Calculated properties

crystal	space group	case	measured	theory	result
cubic barium hexafluorostannate	Fm-3m	-	-	HSE	lattice parameter a 9.120 Å; density ρ 3.240 g/cm³; mean nearest-neighbor separation 2.051 Å; min. Sn–1NN distance 1.975 Å; first-shell Sn bond distance (max.) 1.975 Å
Cu7Si2	P-3m1	at 3 GPa	-	r²SCAN	lattice parameter a 4.014 Å; unit cell dimension c 7.397 Å; density ρ 8.061 g/cm³; mean nearest-neighbor separation 2.421 Å; min. Cu–1NN distance 2.391 Å; first-shell Cu bond distance (max.) 2.872 Å
Bi2WO6	Aea2	+1% biaxial strain in the (100) plane	Bi2WO6 (Aea2): a = 5.461 Å (nanostructure, powder XRD, on the paper's own axes); unstrained Bi2WO6 (Pca21): density = 9.5 g/cm³	HSE	lattice parameter a 5.468 Å; length of lattice vector b 16.86 Å; unit cell dimension c 5.599 Å; density ρ 8.981 g/cm³; mean nearest-neighbor separation 1.959 Å; min. O–1NN distance 1.779 Å
orthorhombic UAu2	Cmmm	biaxial ε∥ = +1%, (001) plane	-	GGA-PBEsol	lattice parameter a 4.855 Å; length of lattice vector b 8.392 Å; unit cell dimension c 2.902 Å; density ρ 17.75 g/cm³; mean nearest-neighbor separation 2.832 Å; min. Au–1NN distance 2.797 Å
B2 lead monoselenide	-	P = 6 GPa	PbSe (Fm-3m) at ambient pressure: density = 8.15 g/cm³ (300 K)	r²SCAN	lattice parameter a 3.652 Å; density ρ 9.757 g/cm³; mean nearest-neighbor separation 3.163 Å; min. Pb–1NN distance 3.163 Å; first-shell Pb bond distance (max.) 3.163 Å; dilatation ΔV/V -8.731 %
Ge3Sn3Si2	Cm	+1.5% biaxial strain in the (001) plane	-	HSE	lattice parameter a 8.520 Å; length of lattice vector b 8.529 Å; unit cell dimension c 7.242 Å; density ρ 4.910 g/cm³; mean nearest-neighbor separation 2.493 Å; min. Si–1NN distance 2.391 Å
FeSi	Pm-3m	+0.5% biaxial strain in the (111) plane	FeSi (Pm-3m): a = 2.77 Å (film, X-ray diffraction); unstrained FeSi (cubic, P213): density = 6.1 g/cm³ (298 K)	r²SCAN	lattice parameter a 2.731 Å; density ρ 6.841 g/cm³; mean nearest-neighbor separation 2.350 Å; min. Fe–1NN distance 2.350 Å; first-shell Fe bond distance (max.) 2.370 Å; out-of-plane strain normal to (111) -0.478 %
NiAs-type beryllium telluride	P63/mmc	-	BeTe (zincblende, F-43m): density = 5.09 g/cm³ (calculated (X-ray) density)	r²SCAN	lattice parameter a 3.855 Å; unit cell dimension c 6.036 Å; density ρ 5.841 g/cm³; mean nearest-neighbor separation 2.689 Å